| crystal | space group | case | experiment | method | volume [Å³/atom] |
|---|---|---|---|---|---|
| hexagonal V2TeCl2 | P63/mmc, #194 | - | - | r2SCAN meta-GGA | 23.3 |
| trigonal Ta4C3Sb2 | P-3m1, #164 | non-spin-polarized | - | r²SCAN+rVV10 | 15.6 |
| CrSbS3 | Pnma | - | - | DFT (PBE) | 20.7 |
| orthorhombic Zr3C2N | Immm, #71 | - | - | r2SCAN meta-GGA | 12.7 |
| orthorhombic CaFe2O4 | Pnma, #62 | - | - | r²SCAN+U | 10.7 |
| Ti2V3Ga | P63/mmc | - | - | r2SCAN meta-GGA | 14.8 |
| triclinic CaAl2O4 | P-1, #2 | - | CaAl2O4 (P21/c): volume 12.76 Å³/atom (diffraction) | r2SCAN meta-GGA | 10.8 |
| FeBeB4 | F-43m | - | - | DFT (PBE) | 6.5 |
| monoclinic Ba2BiO3I | P21, #4 | - | - | r²SCAN+rVV10 | 24.3 |
| orthorhombic NaFeSe2 | Pna21, #33 | - | - | r2SCAN meta-GGA | 26.4 |
| rhombohedral Ac3SbO3F3 | R3m, #160 | - | - | r²SCAN+rVV10 | 19.5 |
| tetragonal TlV2O5 | P4/n, #85 | - | - | r2SCAN meta-GGA | 17.4 |
| orthorhombic CdGa2GeN4 | Pmn21, #31 | - | - | r²SCANh | 12.1 |
| trigonal Cu2ZrS3 | P-3m1, #164 | - | - | r2SCAN meta-GGA | 18.6 |
| orthorhombic Yb2NiCu | Amm2, #38 | - | - | r2SCAN meta-GGA | 20.5 |
| La3GdO4Cl4 | Pmm2 | - | - | r2SCAN meta-GGA | 19.1 |
| hexagonal SmPtSi | P63/mmc, #194 | - | - | DFT (PBE) | 21.0 |
| HgCdSe2 | I-42d | no spin | - | r²SCAN+rVV10 | 29.5 |
| tetragonal LaRhC2 | P41, #76 | - | - | DFT (PBE) | 15.3 |
| tetragonal OsAl2 | I4/mmm, #139 | - | - | r2SCAN meta-GGA | 13.8 |
| K3P2Cl9 | P321 | - | - | DFT (PBE) | 33.5 |
| tetragonal CrCoAs | P4/nmm, #129 | - | - | DFT (PBE) | 13.3 |
| hexagonal GaN2Cl3 | P63mc, #186 | - | - | r²SCAN+D4 | 25.8 |
| ThMn2P2 | I4/mmm | - | - | r2SCAN meta-GGA | 17.1 |
| cubic NaLiTe | F-43m, #216 | - | NaLiTe (Pnma): volume 25.07 Å³/atom (diffraction) | r2SCAN meta-GGA | 24.3 |
| Ba2HfReO6 | P4/mmm | - | - | r2SCAN meta-GGA | 14.0 |
| KMgSb | P4/nmm | - | volume 31.65 Å³/atom (diffraction) | r²SCAN+rVV10 | 31.4 |
| cristobalite-type BAsO4 | I-4, #82 | - | volume 11.26 Å³/atom (diffraction) | DFT (PBE) | 12.0 |
| trigonal HgAsO3 | P-31m, #162 | - | - | r²SCANh | 15.5 |
| monoclinic SrBiO2Br | P21/m, #11 | - | SrBiO2Br (Cmcm): volume 20.88 Å³/atom (diffraction) | DFT (PBE) | 23.9 |
| rhombohedral K2Sr2NCl3 | R-3m, #166 | - | - | r2SCAN meta-GGA | 26.1 |
| orthorhombic KXeTeF7 | Cmcm, #63 | - | - | r2SCAN meta-GGA | 21.5 |